Computed values

## V₃TaO₈ (C2)
r2SCAN+U fit to orders results
magnon bandwidth by the fit to orders: 133 meV
Curie-Weiss temperature by the fit to orders: 190 K
mean-field Curie temperature by the fit to orders: 212 K
spin-wave stiffness by the fit to orders: 147 meV Å²

## CrSBr (P3̄m1)
r2SCAN+rVV10 fit to orders results
magnon bandwidth by the fit to orders: 139 meV
Curie-Weiss temperature by the fit to orders: 553 K
mean-field ordering temperature by the fit to orders: 553 K
measured: CrSBr (Pmmn): highest magnon energy = 45 meV (roughly, by inelastic neutron scattering, on single crystals)

## monoclinic perovskite MnBiO₃ (C2/c)
r2SCAN+U fit to orders results
magnon bandwidth by the fit to orders: 106 meV
Curie-Weiss temperature by the fit to orders: 404 K
mean-field Curie temperature by the fit to orders: 404 K
spin-wave stiffness by the fit to orders: 101 meV Å²
measured: MnBiO3 (phase not stated): Curie-Weiss temperature = 126 K

## Magnéli phase V₃O₅ (P2/c)
r2SCAN+U fit to orders results
magnon bandwidth by the fit to orders: 185 meV
Curie-Weiss temperature by the fit to orders: 187 K
mean-field Curie temperature by the fit to orders: 227 K
spin-wave stiffness by the fit to orders: 89 meV Å²
measured: Curie-Weiss temperature = -97 K (magnetic susceptibility)

## Li₂Co₂S₃O₁₂ (Pbcn)
r2SCAN+U fit to orders results
magnon bandwidth by the fit to orders: 3 meV
Curie-Weiss temperature by the fit to orders: -12 K
magnon speed by the fit to orders: 1.3 km/s
mean-field Néel temperature by the fit to orders: 14 K

## GdBrCl (P6₃mc)
r2SCAN+rVV10 fit to orders results
magnon bandwidth by the fit to orders: 75 meV
Curie-Weiss temperature by the fit to orders: 729 K
mean-field ordering temperature by the fit to orders: 729 K

## GdBrF (P6₃mc)
r2SCAN+rVV10 fit to orders results
magnon bandwidth by the fit to orders: 51 meV
Curie-Weiss temperature by the fit to orders: 520 K
mean-field ordering temperature by the fit to orders: 520 K

## CrSeAt (Pmmn)
r2SCAN+rVV10 fit to orders results
magnon bandwidth by the fit to orders: 92 meV
Curie-Weiss temperature by the fit to orders: 381 K
mean-field ordering temperature by the fit to orders: 381 K